compound  symmetry  case  method  remark  result  observed
In2GaAs3  I-4m2  (100) surface, 4.2 Å film  HSE  -  theoretical band gap E$_g$ 1.88 eV  -
MgCd$_4$Se$_3$Te$_2$  R3m, #160  (11$\bar{2}$0) surface, 6.6 Å film  LAK  -  CBM depth below vacuum 3.63 eV  -
Hf$_3$CN$_2$  I4/mmm, #139  -  GGA-PBE  -  E$_{form}$ -1.49 eV/atom  -
TiVSi2  Immm  (100) surface, 6.8 Å film  GGA-PBEsol  -  electron work function 4.08 eV  -
CoCuAl$_2$  P4/mmm, #123  (110) surface, 4.0 Å film  r²SCAN  -  density of states within about 0.2 eV of the Fermi energy 0.326 states/eV per atom; spin polarization near E$_F$ -7.15 %; largest on-site spin moment 1.274 Bohr magnetons  -
ScInN$_2$  P4/mmm, #123  (110) surface, 11.3 Å film  HSE  -  theoretical band gap E$_g$ 1.03 eV  -
CoAuZn2  P4/mmm  (110) slab, 4.4 Å thin film  GGA-PBE  -  nearest-neighbor distance averaged over all atoms 2.500 Å; z$_{max}$ − z$_{min}$ of the slab's atomic positions 2.745 Å; smallest interatomic separation 2.455 Å  -
Zr$_2$CN  R$\bar{3}$m, #166  (10$\bar{1}$0) surface, 5.6 Å film  GGA-PBEsol  -  electron work function 3.77 eV  -
Nb$_6$As$_5$P  C2, #5  S atom occupying an As lattice site (site 1 of 3), 1 in 15  GGA-PBE  doubtful: it includes the strain energy of another functional's geometry  substitution energy E$_{sub}$ -0.69 eV  -
WMo2S6  Cm  sheet, 2 layers  r²SCAN+D3(BJ)  doubtful  E$_{vac}$ − E$_{VBM}$ 5.57 eV  -
MnP-type rhodium germanide  -  (100) surface, 11.4 Å film  PET-MAD-S 1.6 (machine-learned potential)  -  surface energy σ 2.03 J/m^2  -
β-thallium  -  -  PBE+D3(BJ)  -  volume 29.8 Å³ per atom  volume 29.25 Å³/atom (diffraction)